crystal & symmetry & system & theory & result & measured \\
\hline
Rb3TcO4 & I-42m & uniaxially strained by +2% along [100] & DFT-r2SCAN & energy relative to the unstrained structure 1.242 meV/atom; σ_uniaxial (tensile > 0) 0.988 GPa & - \\
Ir2NiSi2 & P3m1 & - & LAK & DOS within ~0.2 eV of E_F 0.658 states/eV per atom & - \\
YbCuIn2 & Cmcm & - & DFT-PBEsol & heat of formation -0.35 eV atom⁻¹ & - \\
orthorhombic CaZrO3 & - & at p = 4 GPa & DFT-HSE06 & a 5.726 Å; unit-cell parameter b 7.947 Å; length of lattice vector c 5.536 Å; theoretical density 4.728 g/cm3; nearest-neighbor distance averaged over all atoms 2.127 Å; shortest bond length from O to its first coordination sphere 2.080 Å & CaZrO3 (Pnma): a = 5.761, b = 8.021, c = 5.594 Å (on the paper's own axes); CaZrO3 (perovskite type, Pnma) at ambient pressure: density 4.621 g/cm³ (X-ray cell volume) \\
In2VF6 & C2/m & spins ferromagnetic & DFT-PBEsol & a 6.589 Å; unit-cell parameter b 7.420 Å; length of lattice vector c 6.478 Å; theoretical density 4.460 g/cm3; nearest-neighbor distance averaged over all atoms 1.988 Å; interaxial angle β in the conventional cell 111.9 ° & - \\
ZrSc2Pt3Zn3 & Amm2 & - & DFT-r2SCAN & volume per atom 17.3 Å³/atom & - \\
BaZn2O3 & Immm & - & WC & computed E_gap 1.53 eV & - \\
MnSe & P6_3/mmc & fixed MnTe cell & DFT (LDA) & magnetic moment per atom 0.00 μB per atom & - \\
Nb2WMo4 & Fmm2 & at p = 2 GPa & DFT-r2SCAN & DOS within ~0.2 eV of E_F 0.520 states/eV per atom & - \\
Li2ZrBr6 & P-31m & - & MACE-MPA-0+D3(BJ) (machine-learned potential) & bulk modulus 19 GPa & - \\
In8Ge3 & C2/m & - & BEEF-vdW & computed E_gap 0.00 eV & - \\
PtN2 & Pa-3 & ε_biax = -1% in the (111) plane & PET-MAD-S 1.6 (machine-learned potential) & energy relative to the unstrained structure 2.866 meV/atom; average in-plane stress (tensile positive) -4.983 GPa & - \\